The (10-10) surface plane of AuPt2Sr6 in P-31m, trigonal (thickness t = 12.9 Å) was studied in DFT-r2SCAN (remark: doubtful), where its DOS near E_F (about ±0.2 eV) equals 0.494 states/eV per atom.
Within DFT-HSE06, the (11-20) surface plane of La4N2O in R-3m, rhombohedral (thickness t = 9.1 Å) is found to have a DOS near E_F (about ±0.2 eV) of 0.394 states/eV per atom.
The (110) surface plane of NW in Pm-3m, cubic (thickness t = 9.6 Å) was studied in DFT-PBEsol, where its DOS near E_F (about ±0.2 eV) equals 0.430 states/eV per atom.
Experimentally, BiPu (Fm-3m) has an ordered moment of 0.5 μB (for Pu). Within DFT-r2SCAN, NaCl-type BiPu (remark: not the ground state) is found to have a DOS near E_F (about ±0.2 eV) of 2.594 states/eV per atom, an average Fermi velocity of 1.225 10⁵ m/s, a near-E_F spin polarization of 93.65 % and a largest local spin magnetic moment μ_spin of 5.072 μB.
Within HISS, the (101) surface plane of AlMn in P4/mmm, tetragonal (thickness t = 6.4 Å) is found to have a DOS near E_F (about ±0.2 eV) of 0.294 states/eV per atom, a near-E_F spin polarization of -7.33 % and a largest local spin magnetic moment μ_spin of 4.038 μB.
The (11-20) surface plane of LaPdSi in P6_3/mmc, hexagonal (thickness t = 8.4 Å) was studied in HSE12s, where its DOS near E_F (about ±0.2 eV) equals 0.806 states/eV per atom.
Within DFT (LDA), the (10-10) surface plane of Al3La3Si2Zn in P-62m, hexagonal (thickness t = 12.5 Å) is found to have a DOS near E_F (about ±0.2 eV) of 0.367 states/eV per atom.
Within optB88-vdW, a thin (001)-oriented layer of Ga2Ge4La3 (roughly 8 angstroms thick, using the ordered phase's crystallographic axes, outermost gallium atoms replaced by indium) is found to have a DOS near E_F (about ±0.2 eV) of 0.466 states/eV per atom.
Within r2SCAN+SOC, Al8Ru in I4/mmm, tetragonal is found to have a DOS near E_F (about ±0.2 eV) of 0.406 states/eV per atom.
The (100) surface of V5Ru2Fe in I4/mmm (4.1 Å film) was studied in DFT-HSE06, where its DOS near E_F (about ±0.2 eV) equals 0.595 states/eV per atom.
The (100) surface of Fe2Pd6Cu in Fmmm (7.8 Å film) was studied in DFT-PBEsol, where its DOS near E_F (about ±0.2 eV) equals 0.726 states/eV per atom, its near-E_F spin polarization equals -47.95 % and its largest local spin magnetic moment μ_spin equals 3.286 μB.
Within DFT-HSE06, the (010) surface plane of Mo5Nb in C2/m, monoclinic (thickness t = 8.9 Å) (remark: doubtful) is found to have a DOS near E_F (about ±0.2 eV) of 0.531 states/eV per atom.
Within DFT-PBEsol, the (110) surface plane of In5NiPd4 in P4/mmm, tetragonal (thickness t = 9.0 Å) is found to have a DOS near E_F (about ±0.2 eV) of 0.404 states/eV per atom.
The (100) surface plane of CaGePtSi2 in I4mm, tetragonal (thickness t = 8.5 Å) was studied in DFT-HSE06 (remark: doubtful), where its DOS near E_F (about ±0.2 eV) equals 0.261 states/eV per atom.
Within BEEF-vdW, the (001) surface plane of Cu4Y in I4/mmm, tetragonal (thickness t = 8.9 Å) is found to have a DOS near E_F (about ±0.2 eV) of 0.566 states/eV per atom.
Pd4Ag in R-3m was studied in DFT-r2SCAN, where its DOS near E_F (about ±0.2 eV) equals 1.532 states/eV per atom.